Calculated properties

formula, symmetry, case, theory, remark, result, measured
rock salt strontium selenide, Fm-3m, at 2 GPa, DFT-PBE, -, volume 30 Å³ per atom, SrSe (Fm-3m) at ambient pressure: volume 30.23 Å³/atom (diffraction)
TiCoCu2, P4mm, -, MACE-MPA-0 (machine-learned potential), -, volume 13 Å³ per atom, -
ordered AlSb0.25P0.75, P-43m, -, DFT-r2SCAN, -, theoretical Eg 0.9 eV, -
antiperovskite La3AlN, -, -, PET-OMAD-S (machine-learned potential), -, volume 26 Å³ per atom, -
PbF2, Fm-3m, at 15 GPa, DFT-PBEsol, without LO-TO splitting, ω_max(Γ) 315 cm-1, "PbF2 (Fm-3m) at ambient pressure: highest zone-centre phonon 257 cm⁻¹ (300 K, Raman scattering)"
ZnTe (zinc telluride), -, at 0.5 GPa, LAK, -, directional harmonic mean hole mass ⟨1/mh*⟩⁻¹ 0.236 m_0, "ZnTe (zincblende, F-43m) at ambient pressure: hole mass 0.6 m_e"
NaInS2, R-3m, -, DFT-PBEsol, -, me* 0.40 m_0, -
Hf2TiC2N, P3m1, -, DFT-PBE, -, D(E) averaged from about 0.2 eV below to about 0.2 eV above EF 0.218 states/eV per atom, -
L12 Pt3In, -, -1% biaxial strain in the (001) plane, DFT-PBEsol, -, density ρ 18.41 g/cm³; average nearest-neighbor distance 2.795 Å; shortest center-to-vertex distance in the In coordination polyhedron 2.795 Å; maximum distance from In to its first-shell neighbors 2.827 Å; out-of-plane strain ε⊥ for the (001) orientation 1.229 %, "unstrained Pt3In (yixunite, Pm-3m): density 18.33 g/cm³ (given as specific gravity)"
rock salt strontium sulfide, -, -, GW (G0W0@PBE), -, theoretical Eg 4.1 eV, band gap 4.1 eV (298 K)
V2 W1, Fd-3m, on the lattice of TaV2, DFT-PBEsol, -, D(E) averaged from about 0.2 eV below to about 0.2 eV above EF 0.557 states/eV per atom, -
ZnSnSb2, I-42d, -, PET-OMAD-S (machine-learned potential), -, B0 44 GPa, "bulk modulus 52.6 GPa (polycrystal, from pulse-echo speeds of sound extrapolated to zero porosity)"
tetragonal PbTiO3, P4mm, at 5 GPa, DFT-PBEsol, -, elastic constant C33 154.1 GPa; elastic constant C44 64.86 GPa; Poisson's ratio νH in the Hill approximation 0.293; vL (polycrystal) 5.429 km s⁻¹; polycrystalline shear wave velocity 2.937 km s⁻¹; θD from elastic constants 427.1 K, "PbTiO3 (P4mm) at ambient pressure: C33 70 GPa (single crystal, Brillouin scattering); PbTiO3 (perovskite, P4mm) at ambient pressure: C44 65 GPa (300 K, Brillouin scattering); PbTiO3 (tetragonal perovskite, P4mm) at ambient pressure: Poisson's ratio 0.2; PbTiO3 (P4mm) at ambient pressure: Debye temperature 337 K (polycrystal, calorimetric, specific heat)"
TiSiC2, P3m1, -, DFT-PBEsol, -, lowest zone-center optical phonon frequency (negative if imaginary) 200.9 cm-1, -
C3 Mo1 Si2, P3m1, -, DFT-PBE, doubtful: it includes the strain energy of another functional's geometry, formation energy per atom 0.1 eV per atom, -
Ag1 Al1 Cu1, P3m1, on the lattice of PtCuAl, DFT-PBE, -, D(E) averaged from about 0.2 eV below to about 0.2 eV above EF 0.297 states/eV per atom; Fermi velocity averaged over the Fermi surface 9.017 10⁵ m/s, -
hcp zirconium, -, -, DFT-PBE, -, "D(E) averaged from about 0.2 eV below to about 0.2 eV above EF 1.014 states/eV per atom; Fermi velocity averaged over the Fermi surface 2.912 10⁵ m/s; directionally averaged bare plasma frequency 3.949 eV; basal-plane Drude plasma energy ħω_p 3.797 eV; ħω_p,c 4.236 eV; (ρλ)_avg over directions 13.62 10⁻¹⁶ Ω m²", -
B32 lithium aluminide, -, +1.5% uniaxial strain along [111], DFT-PBEsol, -, cell length a 6.344 Å; density ρ 1.765 g/cm³; average nearest-neighbor distance 2.736 Å; shortest center-to-vertex distance in the Li coordination polyhedron 2.734 Å; maximum distance from Li to its first-shell neighbors 2.785 Å; average Poisson strain -0.173 %, "unstrained LiAl (δ, cubic, Fd-3m): density 1.725 g/cm³; unstrained LiAl (δ, cubic, Fd-3m): a = 6.37 Å"
rock salt scandium antimonide, -, -, DFT-PBE, -, elastic constant C44 23.88 GPa; Poisson's ratio νH in the Hill approximation 0.270; vL (polycrystal) 4.590 km s⁻¹; polycrystalline shear wave velocity 2.575 km s⁻¹; θD from elastic constants 290.2 K, -
Ru2Cu, P-3m1, -, DFT-PBEsol, -, D(E) averaged from about 0.2 eV below to about 0.2 eV above EF 1.100 states/eV per atom; Fermi velocity averaged over the Fermi surface 4.045 10⁵ m/s; Voigt–Reuss–Hill shear modulus 120.1 GPa; Hill Young's modulus EH 311.6 GPa; elastic constant C11 480.9 GPa; elastic constant C12 193.5 GPa, -
Co2P (dicobalt phosphide), Fm-3m, -, DFT-PBEsol, -, formation energy per atom -0.7 eV per atom, Co2P (Pnma): formation enthalpy -46.9 kcal/mol (298 K)
NiAl2, P-3m1, -, MEAM (force field), without LO-TO splitting, ω_max(Γ) 314 cm-1, -
rock-salt ZrN, Fm-3m, -2% biaxial strain in the (001) plane, DFT-r2SCAN, -, "D(E) averaged from about 0.2 eV below to about 0.2 eV above EF 0.313 states/eV per atom; Fermi velocity averaged over the Fermi surface 10.56 10⁵ m/s; directionally averaged bare plasma frequency 9.155 eV; basal-plane Drude plasma energy ħω_p 9.259 eV; ħω_p,c 8.942 eV; (ρλ)_avg over directions 6.515 10⁻¹⁶ Ω m²", "ZrN (Fm-3m): plasma energy 8.08 eV (film, Drude-Lorentz fit to a published dielectric function)"
Au1 Hf2, I4/mmm, -, DFT-PBEsol, -, resistivity ρ at 300 K 27 uOhm cm, -
Al2 As2 In1 P1, I-4m2, -, DFT-r2SCAN, -, theoretical lowest direct band-gap energy E_dir 1.700 eV, -
C1 Ge2 Si1, P-4m2, -2% uniaxial strain along [001], PET-MAD-S 1.6 (machine-learned potential), -, volume 16 Å³ per atom, -
N4 Sb1 Ta1 Zr2, P-6m2, -, DFT-PBEsol, -, lowest zone-center optical phonon frequency (negative if imaginary) -81.82 cm-1, -
rock-salt CaTe, Fm-3m, -, DFT-PBEsol, without LO-TO splitting, ω_max(Γ) 162 cm-1, -
Al3 As4 Sb1, P-43m, -, DFT-r2SCAN, doubtful: it includes the strain energy of another functional's geometry, formation energy per atom -0.3 eV per atom, -
Al5 Nb3, P4/mmm, -, PET-OMat-S (machine-learned potential), -, lowest zone-center optical phonon frequency (negative if imaginary) 109.5 cm-1, -
WSe2 (tungsten diselenide), R3m, on the lattice of WS2, vdW-DF2, -, theoretical Eg 0.9 eV, "unstrained WSe2 (2H, P63/mmc): band gap 1.2 eV (bulk, indirect)"
ordered Mg0.75Zn0.25S, P-43m, -, DFT-PBEsol, -, volume 22 Å³ per atom, -